Computed values

| crystal | symmetry | system | method | remark | result | lab value |
|---|---|---|---|---|---|---|
| LaScO3 | P3m1 | - | HSE03 | - | computed band gap 4.8 eV | LaScO3 (Pnma): band gap = 6.0 eV (onset of optical conductivity) |
| CsICl2 | R-3m | - | DFT (LDA) | - | volume per atom 31 Å³/atom | volume = 35.27 Å³/atom (diffraction) |
| ordered CuCl0.5Br0.5 | P3m1 | +1.6% equibiaxial strain in (0001) | DFT (PBE) | - | harmonic average of the effective mass of holes over crystal directions 0.633 m₀; E_strained − E_unstrained 2.046 meV per atom; average in-plane stress (tensile positive) 1.037 GPa | - |
| PbF2 | P41212 | - | DFT (PBEsol) | without LO-TO splitting | top zone-centre optical mode 364 cm⁻¹ | PbF2 (Fm-3m): highest zone-centre phonon = 257 cm⁻¹ (300 K, Raman scattering) |
| SnPb4SSe4 | C2/m | - | GLLB-SC | - | computed band gap 0.4 eV | - |
| ordered In0.4Al0.6N | R-3m | - | DFT (PBE) | - | volume per atom 10 Å³/atom | - |
| SnSi3CGe3 | Amm2 | [010] axis strained uniaxially by +2% | DFT (PBE) | - | computed band gap 0.0 eV | - |
| Bi2O2Se | I4/mmm | - | WC | - | volume per atom 18 Å³/atom | volume = 18.49 Å³/atom (diffraction) |